Within r2SCAN, the C interstitial (C_i) in WC-type VN is found to have a C–host binding energy for a single guest atom of -5.91 eV, a partial atomic volume of a single added C atom of 10.3 Å³ and a net cell magnetic moment change ΔM for one added C atom of 0.00 μ_B.
When KFeCl4 (P21) is measured, the volume is 29.37 Å³/atom (293 K, diffraction). Within r²SCAN+U+rVV10, KFeCl4 (Pnna, orthorhombic) is found to have a volume of 27.9 Å^3/atom.
Within r2SCAN, YCoC2 (Amm2, orthorhombic) is found to have an elongation of the equilibrium crystal shape of 1.08, a Wulff shape flatness of 1.22, a weighted surface energy of the Wulff shape of 1.713 J/m2, a ΔEf (5 nm particle) of -0.210 eV atom⁻¹ and an equilibrium morphology sphericity of 0.89.
Within r2SCAN, Ta3Mn2 (P4/mmm) is found to have a volume of 14.9 Å^3/atom.
Within r2SCAN, the (010) facet of ScZr2Sn (Cmcm, orthorhombic) is found to have a surface energy per unit area of 1.27 J/m2.
Within r2SCAN, ordered IrSb0.125As2.875 (Pm, monoclinic) is found to have an enthalpy of formation of -0.48 eV atom⁻¹.
Within HSE06+D3, Mg2Ga2S5 (P-3m1, trigonal) is found to have a calculated Eg^dir of 2.54 eV, a calculated band-gap energy (incl. SOC) of 2.51 eV, a ρ of 3.34 g/cc and a decomposition energy ΔEd (compound minus competing phases) of 7 meV/atom.
Within r2SCAN, MgSb2O6 (Pbcn, orthorhombic) (elements: metals) is found to have a lowest formation energy of an AB + BA antisite defect pair of 0.69 eV.